Computed values

When Bi2O2Se (I4/mmm) (on the r2SCAN structure) is calculated with G0W0 and the Wannier-Mott model, for the lowest exciton, which may be dark or indirect (remark: estimated for the indirect exciton, with the direct one at 2.10 eV, and with the binding by the Wannier–Mott model), the calculated optical bandgap is 1.17 eV.

When Cs (Im-3m) is calculated with PBEsol, the magnetic moment per atom is 0.0 μ_B/atom.

We ran DD-RSH-CAM with spin-orbit coupling on indium trihydroxide (R-3) (on the r2SCAN structure) and found that its calculated E_g (direct) is 6.88 eV. In experiments on In(OH)3 (Im-3), the band gap is 5.15 eV.

When SrHI3O9 (P2_1/c) is calculated with BEEF-vdW, the a is 7.336 Å, the cell length b is 16.672 Å, the c-axis length is 7.594 Å and the ∠(a, c) is 92.48 degrees.

When LaAl (Cmcm) is calculated with HSE06+D3, the formation energy is -0.5 eV/atom.

When silicon diphosphate (Pa-3) is calculated with BLYP, the V/N is 12 Å³/atom. Experimentally, SiP2O7 (P21/c) has a volume of 11.01 Å³/atom (diffraction).

When Na2CdGe2Se6 (Cc) is calculated with rev-vdW-DF2, the formation energy is -0.6 eV/atom.

We ran rVV10 on Bi2Fe4O9 (Pbam) and found that its formation energy is -1.4 eV/atom.